In the lab, Au5 Sn1 (R32) shows a = 5.092, c = 14.333 Å (diffraction). With PBEsol, we obtain for Au5 Sn1 in R32 an a-axis length of 5.099 Å and a lattice constant c of 14.29 Å.